Calculated properties

crystal  space group  system  theory  remark  result  observed
NaAgCl2  P4/mmm, #123  -  WC  -  calculated band gap 1.32 eV  -
RePtS2Te2  Imm2, #44  -  GGA-PBEsol  -  longest distance from Re to its first shell of neighbours 2.783 Å  -
SnSiO4  F-43m, #216  at 0.5 GPa  GGA-PBEsol  -  volume 22.4 Å³/atom  -
Tl2ClI  -  sheet, +1.5% biaxial strain in its plane  PET-OMAD-S (machine-learned potential)  without LO-TO splitting  highest zone-center phonon 149 cm-1  -
L10 FeNi  P4/mmm  -  PW91  -  magnetic moment 1.66 μB/atom  Fe0.5Ni0.5 (alloy, Fm-3m): saturation moment per atom = 1.65 μB (magnetisation)
Zr2TiMoSi8  P2  -  LAK  -  density of states within about 0.4 eV of the Fermi level 0.300 states/eV per atom  -
LaYPt4Pb4  P4mm  -  GGA-PBE  doubtful  density of states at the Fermi level 0.553 states/eV per atom  -
titanium orthosilicate  F-43m, #216  at 2 GPa  PBE0  -  calculated smallest direct gap 6.896 eV  -